[DFT-PBEsol] InGa5As6 (P31m, trigonal), uniaxial strain ε = +1.5% along [11-20] (remark: without LO-TO splitting): highest-frequency Γ mode without LO–TO splitting = 264 cm^-1
[PET-OMat-S (machine-learned potential)] Zr4Sn2CN (P-3m1, trigonal) (remark: without LO-TO splitting): highest-frequency Γ mode without LO–TO splitting = 561 cm^-1
[DFT-HSE06] Pb2MnO3 (Immm, orthorhombic) (remark: not the ground state; without LO-TO splitting): highest-frequency Γ mode without LO–TO splitting = 546 cm^-1
[vdW-DF3-opt2] rhombohedral selenium (R-3, rhombohedral), at a pressure of 2 GPa (remark: without LO-TO splitting): highest-frequency Γ mode without LO–TO splitting = 198 cm^-1; vs measured: Se (trigonal, P3121) at ambient pressure: highest zone-centre phonon = 233 cm⁻¹ (vibrational spectroscopy)
[DFT-r2SCAN] Ta3Nb3As3Sb2P (C2, monoclinic), -1.5% (001) biaxial strain (remark: without LO-TO splitting): highest-frequency Γ mode without LO–TO splitting = 347 cm^-1
[SevenNet-l3i5 (machine-learned potential)] ordered Nb0.5Ta0.5Mo2 (Cmmm, orthorhombic) (remark: without LO-TO splitting): highest-frequency Γ mode without LO–TO splitting = 216 cm^-1
[DFT-r2SCAN] Al3InPAsSb2 (Amm2, orthorhombic) (remark: without LO-TO splitting): highest-frequency Γ mode without LO–TO splitting = 381 cm^-1
[DFT-PBEsol] Ti4Co3Cu (Pmmm, orthorhombic), under +4.5% shear between [100] and [010] (remark: without LO-TO splitting): highest-frequency Γ mode without LO–TO splitting = 309 cm^-1